Compound  Symmetry  Case  Theory  Remark  Result  observed
InMnVBr₆  P312  -  DFT (PBEsol)  -  volume 29 Å³/atom  -
TaV₅  P3̄m1  -  PET-OMat-S (machine-learned potential)  -  lowest optical phonon at the zone centre (negative if imaginary) 120.1 cm⁻¹  -
SrAlO₃  Pm3̄m  constrained to the SrFeO₃ lattice  HSE06 hybrid DFT  -  computed band gap 0.0 eV  -
CmO₂  Fm3̄m  (111) plane strained biaxially by -0.5%  EV93  doubtful  computed band gap 0.0 eV  -
ZrTa₄Mo  Amm2  (010) plane strained biaxially by +1.5%  EAM (force field)  -  volume 18 Å³/atom  -
V₃Cr₃Ge₂  R32  -  DFT-LDA  doubtful: it includes the strain energy of another functional's geometry  formation energy -0.3 eV/atom  -
ordered NbAl₀.₅Ga₀.₅  C2/c  -  r2SCAN meta-GGA  -  density 7.029 g/cm³; mean distance to the nearest neighbour 2.543 Å  -
Fe₂PdPtTe₈  C2/m  -  r2SCAN meta-GGA  doubtful: the run may have ended in a false, metastable or unconverged electronic or spin state  volume 25 Å³/atom  -
Nb₄PbGaC₂  P6̄m2  -  DFT-LDA  -  reflectance at 589 nm 49.82 %; refractive index at 589 nm 3.535; extinction coefficient at 589 nm 2.759; refractive index at 193 nm 1.821; extinction coefficient at 193 nm 2.602  -
Sn₂Pt₃S₅Se₅  P3m1  -  r²SCAN+D3(BJ)  -  formation energy -0.5 eV/atom  -
MgCd2WN4  I-42m  -  MS-B86bl  -  mean electron effective mass 0.50 m_e  -
Na2Co2TeO6  C2/m  -  DFT (PBEsol)  doubtful: the cells may differ in a second way, such as a distortion that only some of them made, so their differences needn't come from the stated change  volume 12 Å³/atom  -
SrMg2Te3  P-3m1  -  HSE06 hybrid DFT  doubtful: it includes the strain energy of another functional's geometry  formation energy -1.3 eV/atom  -
Au₂Ni₂TeO₆  C2/m  -  DFT (PBEsol)  not the ground state  density of states within about 0.4 eV of the Fermi level 0.111 states/eV per atom; spin polarisation near the Fermi level -4.77 %; largest spin moment on one atom 1.516 μB  -
FeCo₈  I4/mmm  +0.8% [100] uniaxial strain  r2SCAN meta-GGA  -  net magnetic moment 1.9 μB/atom  -
CsTiSe₂  C2/c  -  B3LYP  -  computed band gap 2.1 eV  -
CdZn5Se4Te2  P31m  +0.8% biaxial strain in the (0001) plane  PBEsol0  -  computed smallest direct gap 2.314 eV  -
Ti₂Cu₃Ru  Cmmm  -  r2SCAN meta-GGA  -  density of states within about 0.2 eV of the Fermi level 0.824 states/eV per atom; shear modulus (Hill average) 55.76 GPa; Young's modulus (Hill average) 150.4 GPa; Poisson's ratio (Hill average) 0.348; longitudinal speed of sound in a polycrystal 5.465 km/s; transverse speed of sound in a polycrystal 2.637 km/s  -
ordered MnGa₀.₂₅Al₀.₇₅  Pmmm  AFM, alternating (010) planes  r2SCAN meta-GGA  -  density of states within about 0.4 eV of the Fermi level 0.535 states/eV per atom; largest spin moment on one atom 3.517 μB; energy relative to the ferromagnetic start 0.66 meV per Mn atom  -
Zr5W3  P4/mmm  -  SevenNet-l3i5 (machine-learned potential)  doubtful: it relaxed to a cell whose proportions differ from the given one's by over 8%; without LO-TO splitting  highest zone-center phonon frequency 223 cm-1  -
PtNiSi  P4/nmm  -  DFT (PBEsol)  -  elastic constant C33 404.0 GPa; elastic constant C44 69.08 GPa; Poisson's ratio (Hill average) 0.357; longitudinal speed of sound in a polycrystal 5.189 km/s; transverse speed of sound in a polycrystal 2.448 km/s; elastic Debye temperature 353.1 K  -
K₂LaSbTe₃S  Pm  -  rVV10  -  volume 36 Å³/atom  -
Zr2InN  P63/mmc  +1.6% biaxial strain in the (0001) plane  HSE06 hybrid DFT  -  volume 18 Å³/atom  -
NaNdSe₂  R3̄m  -  DFT (PBEsol)  -  net magnetic moment 0.8 μB/atom  -
Pb₃Ti₂SnO₉  Cm  -1.5% [001] uniaxial strain  DFT (PBEsol)  -  volume 13 Å³/atom  -
ordered Hf₀.₅Ti₀.₅O₂  Cmmm  -  r2SCAN meta-GGA  -  formation energy -3.6 eV/atom  HfTiO4 (orthorhombic alpha-PbO2 type, disordered, Pbcn): formation enthalpy -2034 kJ/mol (powder, 298 K, oxide-melt solution calorimetry with tabulated oxide enthalpies)
Pt₅Cu₃  Cmmm  -  HSE06 hybrid DFT  -  volume 14 Å³/atom  -
PoSe₃  Im3̄m  (001) plane strained biaxially by +2.25%  DFT (PBEsol)  doubtful: the k-mesh, or the interpolation on it, may be too coarse  density of states within about 0.2 eV of the Fermi level 0.601 states/eV per atom; mean Fermi velocity 11.94 10⁵ m/s  -
Pb₃ZnSe₃Te  Pmm2  -  MACE-MPA-0 (machine-learned potential)  -  volume 37 Å³/atom  -
MnNiSi4  P4/mmm  -  PET-OMat-S (machine-learned potential)  -  volume 13 Å³/atom  -
ilmenite-type ZnSiO₃  R3̄  (101̄0) biaxial strain, ε∥ = +2%, ε⊥ = 0  PBEsol+D3  -  mean electron effective mass 0.32 m_e  -
TiCoPtAl  P4222  -  PBEsol+SOC  -  density of states within about 0.4 eV of the Fermi level 0.919 states/eV per atom  -